Calculated properties

When Ta2RuAl3 (space group P63/mmc) is calculated with PBEsol, the average volume per atom is 15.2 Å³ per atom. We ran r2SCAN on AlGaRhRuTa₂ (space group Amm2, no. 38) and found that its average volume per atom is 15.1 Å³ per atom. We ran r2SCAN on AlScGa₂O₆ (space group R3, no. 146) and found that its average volume per atom is 9.9 Å³ per atom. When PdNiSr₂Se₄ (space group C2/m, no. 12) is calculated with PBEsol, the average volume per atom is 24.4 Å³ per atom. We ran r2SCAN on AlPd₂Sr₂ (space group Fdd2, no. 43) and found that its average volume per atom is 24.7 Å³ per atom. Measurements on it find a volume of 24.52 Å³/atom (293 K, diffraction). When CdZnMg₂TeSe₃ (space group Cm, no. 8) is calculated with PBEsol, the average volume per atom is 27.2 Å³ per atom. When MgCd2Zn5O8 (space group Pm) is calculated with SevenNet-l3i5 (machine-learned potential), the average volume per atom is 13.4 Å³ per atom. We ran PET-OMat-S (machine-learned potential) on LaTeCl (space group P4/nmm, no. 129) and found that its average volume per atom is 28.8 Å³ per atom. When AuNa₅BrCl₃ (space group Cm, no. 8) is calculated with SOGGA, the average volume per atom is 23.4 Å³ per atom. When cubic ZnO₂ is calculated with WC, the average volume per atom is 9.6 Å³ per atom. We ran r2SCAN on TaLiO₂ (space group P6₃/mmc, no. 194) and found that its average volume per atom is 9.5 Å³ per atom. We ran PBEsol on BaPdSe2 (space group Cmcm) and found that its average volume per atom is 27.5 Å³ per atom. We ran PBEsol on Sr2AgPdNi8 (space group P-6m2) and found that its average volume per atom is 15.0 Å³ per atom. We ran PET-OMat-S (machine-learned potential) on Sc3TiPd4 (space group Fmmm) and found that its average volume per atom is 17.7 Å³ per atom. When CuTiHf (space group P4/mmm, no. 123) is calculated with PET-MAD-S 1.6 (machine-learned potential), the average volume per atom is 16.9 Å³ per atom. When Pb₄BaTe₅ (space group Immm, no. 71) is calculated with PET-OMat-S (machine-learned potential), the average volume per atom is 37.3 Å³ per atom.